1. Al1 La2 Na2 Nb2 O10 (space group #139): r2SCAN mass per unit volume 5.37 g/cc, E_coh 6.31 eV per atom, DOS at EF 0.066 per eV per atom
2. Cd1 S1 Se1 (space group #31): G0W0 with spin-orbit coupling calculated bandgap energy 1.43 eV
3. As1 Ge1 Mn4 (space group #99): r2SCAN formation enthalpy -0.27 eV per atom
4. Ag1 Cu1 S4 Si1 Zn1(112) surface (space group #82): r2SCAN surface energy per unit area 0.55 J m-2
5. MnNiGa2 (space group C2/m): r2SCAN K0 125 GPa
6. Be4 Cd1 Po4 Te1 (space group #82): r2SCAN formation enthalpy -0.22 eV per atom
7. NiAs-type PtPb(21-30) surface: r2SCAN WF 4.29 eV
8. Ga1 Mn5 Si1 (space group #129): r2SCAN net magnetic moment μ 0.00 Bohr magnetons per atom
9. Ca1 Re8 Ru47 (space group #187): r2SCAN K0 329 GPa
10. K2 Se4 Si1 Zn1 (space group #121): r2SCAN+rVV10 mass per unit volume 4.02 g/cc, energy relative to the most stable decomposition products 5 meV/atom, E_coh 3.44 eV per atom
11. Y3Zr2Sn2Sb (space group Cmcm), (100) surface: RPBE (remark: on the Y side of (100), C next to Y, H to Y and Zr) RPBE energy barrier for dissociative chemisorption of CH4(g) 0.61 eV, ETS for CH4 dissociation in RPBE 0.61 eV
12. Co1 Pr2 Ru3 Si4 (space group #115): r2SCAN, with faces that a learned potential relaxed and DFT didn't 5 nm particle formation energy from slabs optimized with a machine learning potential rather than DFT -0.562 eV per atom
13. sulvanite-type Cu3VTe4 (space group P-43m): an optimally tuned hybrid (PBE-based, with a spin-orbit correction) calculated difference between the minimum direct gap and the fundamental gap with the optimally tuned hybrid functional 0.31 eV
14. monoclinic GaTe (space group C2/m): HSE06 calculated smallest valence-to-conduction band separation at the same k-point 1.70 eV, calculated electronic band gap Eg with SOC included 1.62 eV [experiment: band gap 1.8 eV (layered, 0 K), band gap 1.64 eV (single crystal, 295 K, optical absorption)]
15. Mg1 O6 Ta2 (space group #150), compare: structure: PBEsol band gap calculated with the PBEsol functional 3.59 eV [experiment: Mg1 O6 Ta2 (P42/mnm): optical gap 4.28 eV (at an unstated temperature, from the absorption edge in transmission, on a single crystal)]
16. Be2SiS2Br4 (space group Ibam): r2SCAN net magnetic moment μ 0.00 Bohr magnetons per atom
17. Pb1 Se4 Sr3 (space group #217): r2SCAN+rVV10 volume per atom 30.2 Å3/atom
18. B1 Cd1 In1 O4 (space group #62), element: In: r2SCAN, initial state alone mean In 3d5/2 core-electron binding energy (CEBE) neglecting final-state effects 441.14 eV, range of initial-state In 3d5/2 binding energies across sites 0.00 eV
19. Hf1 Nd1 O6 Sb1 (space group #149): HSE06 (remark: 4f moments left out) net magnetic moment μ 0.00 Bohr magnetons per atom
20. Na1 Pa1 Pd6 (space group #123): r2SCAN mass per unit volume 11.19 g/cc, energy relative to the most stable decomposition products -51 meV/atom, E_coh 4.59 eV per atom, DOS at EF 0.34 per eV per atom
21. HfCoH2 (space group Cmcm): r2SCAN formation enthalpy -0.41 eV per atom
22. Ga1 Si5 W3(001) surface (space group #5): r2SCAN surface energy per unit area 2.13 J m-2
23. Fe7 N2 (space group #20): r2SCAN net magnetic moment μ 0.00 Bohr magnetons per atom
24. ordered SrTe0.5Se0.5 (space group #166), Rb on the Sr site (RbSr): r2SCAN, against HSE06's band edges acceptor ionisation energy (EA − EV) 0.34 eV, deepest defect transition level, from the nearer of the VBM and CBM 0.34 eV
25. Ir6ZnAl5 (space group P4/mmm): r2SCAN net magnetic moment μ 0.00 Bohr magnetons per atom
26. MoO3 (space group P63): r2SCAN+U net magnetic moment μ 0.00 Bohr magnetons per atom
27. half-Heusler ZrPtSn: vdW-DF3-opt2 volume per atom 21.6 Å3/atom
28. Cd1 Sn4 Te5 (space group #71): r2SCAN+rVV10 shear modulus μ 26 GPa, Young's modulus (Y) 66 GPa
29. F1 O2 V1 (space group #14): r2SCAN+rVV10 volume per atom 13.3 Å3/atom
30. N8 Sc5 W1 Zr2 (space group #12): r2SCAN mass per unit volume 6.48 g/cc, E_coh 6.76 eV per atom, DOS at EF 0.253 per eV per atom
31. GaC2H6TeBr (space group #1): r2SCAN+rVV10 volume per atom 14.8 Å3/atom
32. Pd1 Sc16 Se32 Sr7 (space group #2): HSEsol net magnetic moment μ 0.00 Bohr magnetons per atom